Computed values

| Formula | Space group | System | Theory | Remark | Result | experiment |
|---|---|---|---|---|---|---|
| CoNiAg₂ | P-6m2 | - | r²SCAN | - | elastic modulus C33 200.1 GPa; elastic modulus C44 32.97 GPa; Poisson's ratio (Voigt–Reuss–Hill average) 0.342; speed of sound (longitudinal, polycrystalline) 4.485 km/s; transverse sound velocity vt of the polycrystalline aggregate 2.197 km/s; elastic-constant Debye temperature TD 303.8 K | - |
| FeB₂ | Pmmn | on the lattice of RuB2 | r²SCAN | - | average distance from each atom to its closest neighbor 1.943 angstrom; avg. NN distance at the Fe site (8 neighbors) 2.184 angstrom | - |
| CsTlIn₂ICl₃ | P1 | P1 order with 45% unlike pairs | r²SCAN | doubtful | hole effective mass (harmonic mean over directions) 1.596 m₀ | - |
| ordered In₀.₂₅Al₀.₇₅P₀.₅Sb₀.₂₅As₀.₂₅ | Cm | -2% biaxial strain in the (100) plane | LDA | - | theoretical minimum vertical band gap 0.944 eV | - |
| ordered In₀.₁₂₅Sc₀.₈₇₅N | R-3m | - | r²SCAN | - | calculated density 4.836 g/cc; average distance from each atom to its closest neighbor 2.259 angstrom; length of lattice vector a 3.208 angstrom; unit-cell edge length c 62.59 angstrom; avg. NN distance at the In site (6 neighbors) 2.308 angstrom | - |
| α-MgH₂ | P4₂/mnm | - | GGA-PBEsol | - | atomic volume 10 Å³/atom | volume 10.27 Å³/atom (diffraction) |
| Ni₃Fe | Pmmn | -3% biaxial strain in the (001) plane | GGA-PBEsol | - | atomic volume 10 Å³/atom | unstrained Ni3Fe (Pm-3m): volume 11.14 Å³/atom (diffraction) |
| Zr2Cr2CN3 | Imm2 | spins alternating (001) planes | vdW-DF-C09 | - | magnetic moment per atom 0.0 μB/atom | - |
| Mg₆LaSc | P4/mmm | - | GGA-PBEsol | - | D(E) averaged from about 0.2 eV below to about 0.2 eV above EF 0.567 states/eV per atom | - |
| BaLa₂Hg₄ | Immm | on the lattice of BaSr2Hg4 | AM05 | - | theoretical E_gap 0.0 eV | - |
| LuScB₂O₆ | R-3 | - | GGA-PBEsol | - | formation enthalpy -3.1 eV/atom | - |
| FePd₂Ni₅ | I4/mmm | at 1.5 GPa | GGA-PBEsol | - | atomic volume 12 Å³/atom | - |